First-principles data

Crystal & Space group & experiment & Method & V/N [A^3/atom] \\
\hline
Mo3ReO12 & Pc & - & r2SCAN+U & 13.5 \\
intermetallic Fe₄Ni₂Pt & Cmmm, #65 & - & r2SCAN meta-GGA & 12.1 \\
Pt3P4 & P1 & - & r2SCAN+rVV10 & 15.8 \\
LaF (lanthanum monofluoride) & P-3m1, #164 & - & r2SCAN meta-GGA & 23.5 \\
ScSiH & Cmcm, #63 & - & r2SCAN meta-GGA & 12.4 \\
HfTi5Cr6Ge6 & P-62m & - & r2SCAN meta-GGA & 15.3 \\
sodium copper cobalt oxide (Na₄Cu₂Co₂O₅) & P4₂/mnm, #136 & - & r2SCAN+U & 13.4 \\
zirconium silicide (ZrSi₆) & C2/m, #12 & - & r2SCAN meta-GGA & 19.6 \\
Y4Rh7Ge6 & C2/m & - & r2SCAN meta-GGA & 17.8 \\
intermetallic Zr₂IrSn & Amm2, #38 & - & r2SCAN meta-GGA & 20.9 \\
gallium vanadium oxide (Ga₂V₄O₉) & C2/c, #15 & - & r2SCAN+U & 10.0 \\
aluminum rhodium zirconium oxide (AlRhZrO₅) & Pc, #7 & - & r2SCAN meta-GGA & 10.4 \\
Al2HfN3 & P3m1 & - & r2SCAN meta-GGA & 10.9 \\
Sn₂SbO₆ & P2₁, #4 & - & r2SCAN+rVV10 & 12.3 \\
PtP₂ (platinum diphosphide) & C2/c, #15 & PtP2 (Pa-3): volume = 15.40 Å³/atom (diffraction) & r2SCAN+rVV10 & 16.7 \\
Mg₃O₅Se & P-1, #2 & - & r2SCAN+rVV10 & 10.4 \\
NbBiSbSe₆ & C2, #5 & - & r2SCAN+rVV10 & 26.9 \\
orthorhombic κ-gallium sesquioxide & - & Ga2O3 (C2/m): volume = 10.44 Å³/atom (273 K, diffraction) & r2SCAN meta-GGA & 10.2 \\
Ni2Fe10O15(SeO3)2 & R-3c & - & r2SCAN+U+rVV10 & 10.4 \\
titanium niobium germanide (Ti₃NbGe₂) & P-62m, #189 & - & r2SCAN meta-GGA & 16.6 \\
Zr3N4 & Pnma & Zr3N4 (I-43d): volume = 10.94 Å³/atom (diffraction) & r2SCAN meta-GGA & 12.4 \\
gold hafnium titanium oxide (AuHfTiO₅) & P1, #1 & - & r2SCAN+U & 12.7 \\
Fe2MnGa & P4/mmm & - & r2SCAN meta-GGA & 12.6 \\
scandium ruthenium nitride (ScRuN) & P3, #143 & - & r2SCAN meta-GGA & 12.2 \\